Calculated properties

1. β-Ge3N4 (space group P63/m): PET-OMat-S+D3(BJ) (machine-learned potential) formation energy -0.2 eV atom⁻¹ [observed: Ge3N4 (phase not stated): formation enthalpy -65.3 kJ/mol, or -0.0967 eV/atom (298 K)]
2. orthorhombic Sn<sub>2</sub>F<sub>3</sub>I (space group Cmcm, orthorhombic), (110) face, 12.2 Å thin film: PBEsol+D3 surface formation energy 0.3 J/m2
3. orthorhombic TiNiGe (space group Pnma, orthorhombic), (100) face, 12.4 Å thin film: revTPSS WF 2.8 eV
4. monoclinic GeSi<sub>2</sub>N<sub>4</sub> (space group P2<sub>1</sub>/m, monoclinic), (010) face, 7.4 Å thin film: PBE+D3(BJ) VBM depth below vacuum 5.8 eV
5. tetragonal HfZr<sub>2</sub>N<sub>3</sub> (space group I4/mmm, tetragonal), neutral zirconium vacancy (V<sub>Zr</sub>), supercell size: 30 atoms, reference: pure elements: MACE-MPA-0 (machine-learned potential) ΔE<sub>f</sub> 2.5 eV
6. trigonal MoWS<sub>2</sub>Se<sub>2</sub> (space group P3m1, trigonal), arsenic at the selenium position (As<sub>Se</sub>) (next to 3 Mo), substitution level 1/8: PBE+D3(BJ) calculated largest eigenvalue gap in the neighborhood of the Fermi level 0.565 eV, calculated ε(lowest unoccupied) − ε(highest occupied) 0.000 eV [observed: MoWS2Se2 (alloy, P63/mmc): optical gap 1.74 eV (nanostructure, UV-Vis absorbance)]
7. rock-salt TaC (space group Fm-3m), (001) surface, 11.2 Å film: WC (remark: doubtful: it includes the strain energy of another functional's geometry) surface formation energy 1.8 J/m2 [observed: TaC (phase not stated): mean surface energy 1.29 J/m² (1373 K)]
8. tetragonal BaNi<sub>2</sub>PAs (space group I4mm, tetragonal), (100) face, 4.0 Å thin film: LDA (remark: doubtful: it includes the strain energy of another functional's geometry) surface formation energy 1.1 J/m2